trigonal AlWCN (P3m1)
functional: r²SCAN
density of states within about 0.2 eV of the Fermi level: 0.231 states/eV per atom
mean Fermi velocity: 4.118 10⁵ m/s

K3Ni2F9 (P63/mmc)
functional: PBE+U
lattice constant a: 5.850 Å
lattice constant c: 14.37 Å

orthorhombic Mo₂Fe (Fmmm), +1% [001] uniaxial strain
functional: PBE
lattice constant a: 3.137 Å
lattice constant b: 4.265 Å
lattice constant c: 12.99 Å
density: 9.467 g/cm³
mean distance to the nearest neighbour: 2.619 Å
shortest distance from Fe to its first shell of neighbours: 2.619 Å

TlTiOSe (Pmm2)
functional: PBEsol
volume: 22.2 Å³ per atom

rhombohedral Zn₂GaIn₃O₈ (R3̄m)
functional: PBEsol
volume: 12.2 Å³ per atom

cubic ordered Sn₀.₅Si₀.₅O₂ (F4̄3m)
functional: PBEsol
Poisson's ratio (Hill average): 0.403
longitudinal speed of sound in a polycrystal: 7.323 km/s
transverse speed of sound in a polycrystal: 2.953 km/s
elastic Debye temperature: 353.2 K

rhombohedral GaScO₃ (R3m)
functional: RPBE
mean electron effective mass: 0.28 electron masses

monoclinic ordered Hf₀.₅Zr₀.₅O₂ (Pc), +2% [010] uniaxial strain
functional: HSE06@PBE
computed band gap: 5.85 eV

rhombohedral AlSb (R3̄m)
functional: r²SCAN
density of states within about 0.2 eV of the Fermi level: 0.501 states/eV per atom
mean Fermi velocity: 14.03 10⁵ m/s

rhombohedral Ge₂SiN₄ (R3m), -1.5% (0001) biaxial strain
functional: PET-OMat-S (machine-learned potential)
volume: 9.3 Å³ per atom

rhombohedral ordered PbS₀.₅Se₀.₅ (R3̄m)
functional: LAK
computed smallest direct gap: 1.196 eV
experiment: PbS0.5Se0.5 (alloy, Fm-3m): band gap = 0.33 eV (300 K)

Sc4InBN6 (P3m1)
functional: PET-OMat-S (machine-learned potential)
volume: 13.6 Å³ per atom

delta-WN, -1.5% [112̄0] uniaxial strain
functional: PBE
density of states within about 0.2 eV of the Fermi level: 0.522 states/eV per atom
mean Fermi velocity: 7.024 10⁵ m/s
energy relative to the unstrained cell: 3.746 meV/atom
uniaxial stress, positive in tension: -7.970 GPa

NiGaZn2 (P4/mmm), +0.5% biaxial strain in the (001) plane
functional: PBE
density of states within about 0.2 eV of the Fermi level: 0.391 states/eV per atom
mean in-plane stress, positive in tension: 0.587 GPa

cubic ordered In₀.₅Al₀.₅As (F4̄3m)
functional: PBEsol
volume: 25.5 Å³ per atom

trigonal TiTaN₂ (P3m1), +2.4% biaxial strain parallel to (0001), zero out-of-plane strain
functional: PBE
density of states within about 0.2 eV of the Fermi level: 0.711 states/eV per atom
mean Fermi velocity: 2.747 10⁵ m/s

Ga-II (I4̄3d)
functional: LDA
remark: doubtful: it includes the strain energy of another functional's geometry
energy relative to the Cmce structure: 32.72 meV/atom

RuCoB2 (I-4m2)
functional: PBE
density of states within about 0.2 eV of the Fermi level: 0.514 states/eV per atom

monoclinic ordered Hf₀.₂₅Ti₀.₇₅O₂ (P2/m), +2.4% (001) biaxial strain
functional: PET-MAD-S 1.6 (machine-learned potential)
volume: 11.1 Å³ per atom

cubic Li₃SbTe₄ (P4̄3m)
functional: MACE-MPA-0+D3(BJ) (machine-learned potential)
longitudinal speed of sound in a polycrystal: 1.232 km/s
transverse speed of sound in a polycrystal: 0.741 km/s
elastic Debye temperature: 79.04 K

orthorhombic NaLiGa₂Se₄ (C222₁)
functional: PBEsol
lattice constant a: 9.190 Å
lattice constant b: 9.649 Å
lattice constant c: 9.190 Å
density: 3.956 g/cm³
mean distance to the nearest neighbour: 2.462 Å
shortest distance from Li to its first shell of neighbours: 2.556 Å

cubic K₂AuGaCl₆ (Fm3̄m)
functional: PBE
volume: 26.6 Å³ per atom

rhombohedral Rb₂Al₂SO₃ (R3̄m)
functional: SevenNet-0 (machine-learned potential)
lowest optical phonon at the zone centre (negative if imaginary): -113.6 cm⁻¹

rhombohedral Li₂Co₃TaO₈ (R3̄m), +1% [0001] uniaxial strain
functional: PBE
computed band gap: 0.83 eV

tetragonal RbScRu₂O₆ (I4̄2m), keeping the KScRu₂O₆ lattice
functional: WC
density of states within about 0.2 eV of the Fermi level: 0.649 states/eV per atom

hexagonal LiCaGa (P6̄m2), -1.6% (0001) biaxial strain
functional: PET-OMat-S (machine-learned potential)
energy relative to the unstrained cell: 2.238 meV/atom
mean in-plane stress, positive in tension: -0.904 GPa

Sn2PbSi5 (Cmm2)
functional: PBEsol
density of states within about 0.2 eV of the Fermi level: 0.094 states/eV per atom

rock-salt GaP
functional: r²SCAN
density of states within about 0.2 eV of the Fermi level: 0.519 states/eV per atom
mean Fermi velocity: 8.010 10⁵ m/s
energy relative to the zinc blende structure: 471.4 meV/atom

rhombohedral LiAgBrI (R3m)
functional: PBE
mean electron effective mass: 0.26 electron masses

trigonal ordered Cd₀.₅Zn₀.₅Te (P3m1), +3% (0001) biaxial strain
functional: PET-OMAD-S (machine-learned potential)
volume: 32.3 Å³ per atom

cubic KCdCl₃ (Pm3̄m)
functional: HSE06@PBE
computed band gap: 3.12 eV

CuGe2N3 (Cmc21), -2.4% biaxial strain in the (001) plane
functional: revPBE+D3(BJ)
computed band gap: 0.00 eV